Calculated properties

According to r²SCAN+U+rVV10, RbKMnCl$_4$ (#11) has a cell volume per atom of 30.0 Å³ per atom. According to r2SCAN, Li$_6$SeBr$_2$Cl$_2$ (#12) has a cell volume per atom of 23.3 Å³ per atom. At the r²SCAN+rVV10 level, C$_5$H$_6$BiCl$_4$N (#9) shows a cell volume per atom of 15.1 Å³ per atom. Experiment gives C5H6BiCl4N (Cc) a volume of 15.42 Å³/atom (298 K, diffraction). At the r2SCAN level, ZrMnPt2 (I4/mmm) shows a cell volume per atom of 16.5 Å³ per atom. At the r²SCAN+rVV10 level, C28H24HgN2O2S2 (P-1) shows a cell volume per atom of 10.3 Å³ per atom. According to r2SCAN, CsTe2O6 (Fd-3m) has a cell volume per atom of 15.8 Å³ per atom. In the lab, it shows a volume of 15.27 Å³/atom (233 K, diffraction). At the r2SCAN level, Na5WO6 (C2/m) shows a cell volume per atom of 12.1 Å³ per atom. According to r2SCAN, LaCu$_4$Si$_3$ (#123) has a cell volume per atom of 15.8 Å³ per atom. According to r2SCAN, Mg2NiSn (P63/mmc) has a cell volume per atom of 18.1 Å³ per atom. According to r2SCAN, Ra2MgWO6 (Fm-3m) has a cell volume per atom of 14.0 Å³ per atom. At the r2SCAN level, Zr$_4$VSe$_8$ (#12) shows a cell volume per atom of 23.6 Å³ per atom. According to r2SCAN, MgNiB$_4$ (#65) has a cell volume per atom of 8.6 Å³ per atom. At the r²SCAN+rVV10 level, WMo$_2$Te$_2$S$_4$ (#156) shows a cell volume per atom of 20.9 Å³ per atom. According to r²SCAN+rVV10, PuBr$_2$Cl$_6$ (#15) has a cell volume per atom of 31.3 Å³ per atom. At the r2SCAN level, SrCa3Sn12 (P4/mmm) shows a cell volume per atom of 27.1 Å³ per atom. According to r2SCAN, LiPr$_2$RhO$_6$ (#14) has a cell volume per atom of 12.0 Å³ per atom. At the r2SCAN level, SrPd$_2$SnSb (#129) shows a cell volume per atom of 23.1 Å³ per atom. According to r²SCAN+rVV10, RbTlSe (#156) has a cell volume per atom of 36.1 Å³ per atom. According to r2SCAN, BaSr4InAl5 (P-6m2) has a cell volume per atom of 30.2 Å³ per atom. According to r2SCAN, MnFeAl$_4$ (#123) has a cell volume per atom of 13.3 Å³ per atom. At the r2SCAN level, Ta$_2$NbGe (#63) shows a cell volume per atom of 17.5 Å³ per atom. At the r2SCAN level, SrMgRhCu (#160) shows a cell volume per atom of 22.6 Å³ per atom. According to r²SCAN+U, Mg14ZnFeO16 (Pmmm) has a cell volume per atom of 9.4 Å³ per atom. At the r²SCAN+rVV10 level, Al$_2$AmCl$_8$ (#13) shows a cell volume per atom of 26.8 Å³ per atom. At the r²SCAN+rVV10 level, AgInZrTe$_3$ (#11) shows a cell volume per atom of 29.1 Å³ per atom. At the r2SCAN level, Li3Pu2HfSe6 (C2/m) shows a cell volume per atom of 23.3 Å³ per atom. At the r²SCAN+rVV10 level, Na$_2$IrBr$_6$ (#162) shows a cell volume per atom of 28.6 Å³ per atom. At the r2SCAN level, Ti$_3$Bi (#11) shows a cell volume per atom of 18.9 Å³ per atom. At the r2SCAN level, Ba$_6$Sc$_2$W$_3$O$_{18}$ (#166) shows a cell volume per atom of 14.1 Å³ per atom. At the r2SCAN level, Pd$_8$SnSb$_2$ (#12) shows a cell volume per atom of 16.8 Å³ per atom. At the r2SCAN level, BaCa2Pd9 (R-3m) shows a cell volume per atom of 18.9 Å³ per atom. According to r2SCAN, YSc$_2$GaC (#123) has a cell volume per atom of 19.5 Å³ per atom.